First-principles data

When Si3N4 (amorphous) is measured, the band gap is 5.0 eV (approximate value). With r²SCAN, we obtain for β-silicon nitride a calculated widest gap near the Fermi level of 4.967 eV and a calculated gap between filled and empty levels of 4.967 eV.
With RPBE, we obtain for AlGaIn2N6Sc2 (space group #8) a mean electron effective mass of 0.29 electron masses.
Calculations on Al-site Zn (Zn_Al) in ordered NiGa0.5Al0.5 (space group #225) (1 in every 8 substituted) with PBEsol yield a density of states within about 0.4 eV of the Fermi level of 0.462 states/eV per atom.
With PBE+rVV10L, we obtain for a (110) film of RuFe (about 8 Å thick, with Ni for the outermost Ru) a density of states within about 0.2 eV of the Fermi level of 1.247 states/eV per atom, a spin polarisation near the Fermi level of -22.27 % and a largest spin moment on one atom of 3.110 μB.
Calculations on GeMoSi(110) surface (space group #107) (film thickness 9.3 Å) with PBE yield a density of states within about 0.2 eV of the Fermi level of 0.555 states/eV per atom.
Calculations on a freestanding sheet of ordered FeSe0.25Te0.75 (space group #38) (1 monolayer) with PBE+D3(BJ) (remark: doubtful) yield a density of states within about 0.2 eV of the Fermi level of 0.456 states/eV per atom and a spin polarisation near the Fermi level of -7.25 %.
With PBE, we obtain for MoO6TiZn(010) surface (space group #8) (film thickness 5.5 Å) (remark: doubtful: it includes the strain energy of another functional's geometry) a surface energy of 0.5 J/m².
With r²SCAN, we obtain for a (111) film of Zr (about 10 Å thick, with Ti for the outermost Zr) a work function of 3.8 eV.
With LDA, we obtain for ordered Zr0.5Ti0.5N (space group #123) a density of states within about 0.4 eV of the Fermi level of 0.390 states/eV per atom.
With r²SCAN, we obtain for ordered Sn0.5Ge0.5(10-10) surface (space group #186) (3.7 Å film with H-terminated surfaces) an ionization potential of 5.0 eV.
With PBEsol, we obtain for neutral antisite Be on the Se sublattice (Be_Se) in zinc-blende beryllium selenide (simulation box of 54 atoms) a net spin moment of the cell of 2 μB and a largest spin moment on one atom of 0.156 μB.
Experiment gives NiSi (Pnma) a formation enthalpy of -86.3 kJ/mol. Calculations on B31 nickel monosilicide with RPBE (remark: doubtful: it includes the strain energy of another functional's geometry) yield a formation energy of -0.4 eV per atom.
With PET-MAD-S 1.6 (machine-learned potential), we obtain for HfMoO5 (space group #6) a volume of 13 Å³ per atom.
Calculations on Na-site Zn (Zn_Na) in soda niter (sodium nitrate) (1 in every 8 substituted) with PBEsol (remark: doubtful: the moment doesn't fit the electron count, so bands are partly filled on this k-mesh) yield a net spin moment of the cell of 0.763 μB and a largest spin moment on one atom of 0.052 μB.
Calculations on PbSb2O6-type calcium metaantimonate(11-20) surface (film thickness 5.3 Å) with PBE yield a surface energy of 1.0 J/m².
Experimentally, the (110) surface of NiAl (Pm-3m) has a work function of 4.8 eV (single crystal, (110) face). With PBE, we obtain for B2 nickel monoaluminide(110) surface (space group #221) (film thickness 6.1 Å) a work function of 4.7 eV.